DFT results

When InAl5N4As2 in R3 is calculated with PET-OMAD-S (machine-learned potential), the C44 is 27.12 GPa, the Poisson's ratio (Hill) is 0.321, the longitudinal sound velocity vl (polycrystalline) is 6.320 km s⁻¹, the transverse wave speed cT in a polycrystalline solid is 3.247 km s⁻¹ and the Debye temperature from elastic wave velocities is 430.6 K.
We ran SevenNet-0 (machine-learned potential) on BaSrAs2 in P-6m2 and found that its C44 is 17.72 GPa, its Poisson's ratio (Hill) is 0.305, its longitudinal sound velocity vl (polycrystalline) is 3.742 km s⁻¹, its transverse wave speed cT in a polycrystalline solid is 1.982 km s⁻¹ and its Debye temperature from elastic wave velocities is 203.6 K.
We ran PET-OMat-S (machine-learned potential) on SrZn3Ga in I4mm and found that its C44 is 26.09 GPa, its Poisson's ratio (Hill) is 0.315, its longitudinal sound velocity vl (polycrystalline) is 3.562 km s⁻¹, its transverse wave speed cT in a polycrystalline solid is 1.851 km s⁻¹ and its Debye temperature from elastic wave velocities is 223.9 K.
We ran Stillinger-Weber (force field) on Cd3Zn4Te7 in R3m and found that its C44 is 16.87 GPa, its Poisson's ratio (Hill) is 0.316, its longitudinal sound velocity vl (polycrystalline) is 3.641 km s⁻¹, its transverse wave speed cT in a polycrystalline solid is 1.888 km s⁻¹ and its Debye temperature from elastic wave velocities is 201.1 K.
We ran MACE-MPA-0 (machine-learned potential) on Hf2TaNbN4 in P3m1 and found that its C44 is 156.9 GPa, its Poisson's ratio (Hill) is 0.273, its longitudinal sound velocity vl (polycrystalline) is 6.474 km s⁻¹, its transverse wave speed cT in a polycrystalline solid is 3.615 km s⁻¹ and its Debye temperature from elastic wave velocities is 536.1 K.
We ran HSE06 hybrid DFT on ZrAgZn2 in F-43m and found that its C44 is 52.85 GPa, its Poisson's ratio (Hill) is 0.362, its longitudinal sound velocity vl (polycrystalline) is 4.336 km s⁻¹, its transverse wave speed cT in a polycrystalline solid is 2.015 km s⁻¹ and its Debye temperature from elastic wave velocities is 262.2 K.
We ran PET-MAD-S 1.6 (machine-learned potential) on KCdCl2Br in P4/mmm and found that its C44 is 10.24 GPa, its Poisson's ratio (Hill) is 0.309, its longitudinal sound velocity vl (polycrystalline) is 3.910 km s⁻¹, its transverse wave speed cT in a polycrystalline solid is 2.054 km s⁻¹ and its Debye temperature from elastic wave velocities is 221.1 K.
When HfPt2O6 in P-31m is calculated with MACE-MPA-0+D3(BJ) (machine-learned potential), the C44 is 104.4 GPa, the Poisson's ratio (Hill) is 0.335, the longitudinal sound velocity vl (polycrystalline) is 5.310 km s⁻¹, the transverse wave speed cT in a polycrystalline solid is 2.644 km s⁻¹ and the Debye temperature from elastic wave velocities is 390.6 K.
When Zn3InAlSeS5 in R3 is calculated with PET-OMat-S (machine-learned potential), the C44 is 17.51 GPa, the maximum zone-centre vibrational frequency of the computational cell is 419.0 1/cm, the mixing enthalpy with respect to R3 Zn3InAlSe6 and R3 Zn3InAlS6 is 1.674 meV/atom, the Poisson's ratio (Hill) is 0.306, the longitudinal sound velocity vl (polycrystalline) is 4.236 km s⁻¹ and the transverse wave speed cT in a polycrystalline solid is 2.239 km s⁻¹.
We ran PET-OMAD-S (machine-learned potential) on In2BP3 in I-4m2 and found that its C44 is 40.57 GPa, its Poisson's ratio (Hill) is 0.310, its empirically predicted hardness HV is 5.616 GPa, its longitudinal sound velocity vl (polycrystalline) is 5.408 km s⁻¹, its transverse wave speed cT in a polycrystalline solid is 2.840 km s⁻¹ and its Debye temperature from elastic wave velocities is 348.3 K.
We ran PET-OMat-S (machine-learned potential) on Zr3Ti3Ge2P in P-62m and found that its C44 is 102.8 GPa, its Poisson's ratio (Hill) is 0.241, its longitudinal sound velocity vl (polycrystalline) is 6.269 km s⁻¹, its transverse wave speed cT in a polycrystalline solid is 3.663 km s⁻¹ and its Debye temperature from elastic wave velocities is 464.9 K.
When SnGeC4 in P3m1 is calculated with PET-OMAD-S (machine-learned potential), the C44 is 14.00 GPa and the Poisson's ratio (Hill) is 0.357.
When Ti4TaV3C4 in R3m is calculated with PET-OMAD-S (machine-learned potential) (remark: doubtful: the cell is unstable against strain in DFT), the C44 is 41.14 GPa, the Poisson's ratio (Hill) is 0.406, the longitudinal sound velocity vl (polycrystalline) is 5.742 km s⁻¹, the transverse wave speed cT in a polycrystalline solid is 2.282 km s⁻¹ and the Debye temperature from elastic wave velocities is 334.4 K.
When Na2LiBi in P63/mmc is calculated with DFT (PBEsol), the C44 is 11.67 GPa, the Poisson's ratio (Hill) is 0.204, the longitudinal sound velocity vl (polycrystalline) is 3.197 km s⁻¹, the transverse wave speed cT in a polycrystalline solid is 1.948 km s⁻¹ and the Debye temperature from elastic wave velocities is 213.8 K.
When BaLaAu2Zn2 in P-3m1 is calculated with PET-OMAD-S (machine-learned potential), the C44 is 11.57 GPa, the Poisson's ratio (Hill) is 0.365, the longitudinal sound velocity vl (polycrystalline) is 2.875 km s⁻¹, the transverse wave speed cT in a polycrystalline solid is 1.327 km s⁻¹ and the Debye temperature from elastic wave velocities is 152.8 K.
When CsRbZnS in F-43m is calculated with DFT (PBEsol), the C44 is 11.75 GPa, the Poisson's ratio (Hill) is 0.294, the longitudinal sound velocity vl (polycrystalline) is 2.683 km s⁻¹, the transverse wave speed cT in a polycrystalline solid is 1.449 km s⁻¹ and the Debye temperature from elastic wave velocities is 150.8 K.
We ran SevenNet-0 (machine-learned potential) on Ca2PtAuP2 in P-6m2 and found that its C44 is 14.06 GPa, its Poisson's ratio (Hill) is 0.400, its longitudinal sound velocity vl (polycrystalline) is 3.682 km s⁻¹, its transverse wave speed cT in a polycrystalline solid is 1.505 km s⁻¹ and its Debye temperature from elastic wave velocities is 184.3 K.
When KN3 in P4/mmm is calculated with DFT (PBEsol), the C44 is -0.34 GPa.
When In4BPSb4 in R3m is calculated with DFT (PBEsol), the C44 is 21.64 GPa, the Poisson's ratio (Hill) is 0.309, the empirically predicted hardness HV is 3.367 GPa, the longitudinal sound velocity vl (polycrystalline) is 3.793 km s⁻¹, the transverse wave speed cT in a polycrystalline solid is 1.994 km s⁻¹ and the Debye temperature from elastic wave velocities is 215.4 K.
We ran DFT (PBEsol) on KBrF2 in P63/mmc and found that its C44 is -1.40 GPa.
We ran SevenNet-l3i5 (machine-learned potential) on Ca2CuZn6 in P-3m1 and found that its C44 is 23.43 GPa, its Poisson's ratio (Hill) is 0.387, its longitudinal sound velocity vl (polycrystalline) is 3.743 km s⁻¹, its transverse wave speed cT in a polycrystalline solid is 1.606 km s⁻¹ and its Debye temperature from elastic wave velocities is 203.9 K.
We ran PET-MAD-S 1.6 (machine-learned potential) on AuCuCl6 in R-3 and found that its C44 is 16.84 GPa, its Poisson's ratio (Hill) is 0.277, its longitudinal sound velocity vl (polycrystalline) is 3.296 km s⁻¹, its transverse wave speed cT in a polycrystalline solid is 1.832 km s⁻¹ and its Debye temperature from elastic wave velocities is 216.5 K.
We ran PET-OMat-S (machine-learned potential) on Ti2CuAl in P4/mmm (remark: doubtful: the cell is unstable against strain in DFT) and found that its C44 is 91.62 GPa, its Poisson's ratio (Hill) is 0.358, its longitudinal sound velocity vl (polycrystalline) is 5.675 km s⁻¹, its transverse wave speed cT in a polycrystalline solid is 2.672 km s⁻¹ and its Debye temperature from elastic wave velocities is 361.3 K.
When CsZnTlCl4 in I4mm is calculated with PET-MAD-S 1.6 (machine-learned potential), the C44 is 2.26 GPa and the Poisson's ratio (Hill) is 0.325.
We ran PET-MAD-S 1.6 (machine-learned potential) on AlGa3P3Sb in P3m1 and found that its C44 is 35.77 GPa, its Poisson's ratio (Hill) is 0.254, its empirically predicted hardness HV is 6.269 GPa, its longitudinal sound velocity vl (polycrystalline) is 5.476 km s⁻¹, its transverse wave speed cT in a polycrystalline solid is 3.145 km s⁻¹ and its Debye temperature from elastic wave velocities is 369.5 K.
We ran PET-OMAD-S (machine-learned potential) on magnesite (MgCO3) in R-3c (at 5 GPa) and found that its C44 is 66.02 GPa, its Poisson's ratio (Hill) is 0.254, its longitudinal sound velocity vl (polycrystalline) is 8.788 km s⁻¹, its transverse wave speed cT in a polycrystalline solid is 5.050 km s⁻¹ and its Debye temperature from elastic wave velocities is 805.1 K. When MgCO3 (R-3c) at ambient pressure is measured, the C44 is 58.4 GPa (Brillouin scattering) and the Debye temperature is 746.8 K (single crystal, 298 K, from elastic constants, Hill average from single-crystal elastic constants, ultrasonic pulse). When MgCO3 (magnesite, R-3c) at ambient pressure is measured, the Poisson's ratio is 0.247, the longitudinal speed of sound is 8.2 km/s and the transverse speed of sound is 4.75 km/s.
When BaCd2PtSi in I4mm is calculated with PET-OMAD-S (machine-learned potential), the C44 is 28.72 GPa, the Poisson's ratio (Hill) is 0.337, the longitudinal sound velocity vl (polycrystalline) is 3.410 km s⁻¹, the transverse wave speed cT in a polycrystalline solid is 1.690 km s⁻¹ and the Debye temperature from elastic wave velocities is 198.8 K.
We ran PET-OMAD-S (machine-learned potential) on Hf2CdC in R3m and found that its C44 is 39.38 GPa, its Poisson's ratio (Hill) is 0.287, its longitudinal sound velocity vl (polycrystalline) is 3.969 km s⁻¹, its transverse wave speed cT in a polycrystalline solid is 2.170 km s⁻¹ and its Debye temperature from elastic wave velocities is 279.3 K.
When SbGaO2S in P4mm is calculated with vdW-DF2, the C44 is -51.29 GPa.
When Sn6S5Se in P-3m1 is calculated with MACE-MPA-0 (machine-learned potential), the C44 is 33.24 GPa, the Poisson's ratio (Hill) is 0.336, the longitudinal sound velocity vl (polycrystalline) is 4.010 km s⁻¹, the transverse wave speed cT in a polycrystalline solid is 1.994 km s⁻¹ and the Debye temperature from elastic wave velocities is 226.1 K.
We ran MACE-MPA-0 (machine-learned potential) on RuCu8 in I4/mmm and found that its C44 is 88.75 GPa, its Poisson's ratio (Hill) is 0.339, its longitudinal sound velocity vl (polycrystalline) is 4.847 km s⁻¹, its transverse wave speed cT in a polycrystalline solid is 2.394 km s⁻¹ and its Debye temperature from elastic wave velocities is 346.6 K.
We ran Stillinger-Weber (force field) on Cd4ZnS4Te in I-4m2 and found that its C44 is 30.80 GPa, its Poisson's ratio (Hill) is 0.292, its longitudinal sound velocity vl (polycrystalline) is 4.513 km s⁻¹, its transverse wave speed cT in a polycrystalline solid is 2.444 km s⁻¹ and its Debye temperature from elastic wave velocities is 276.7 K.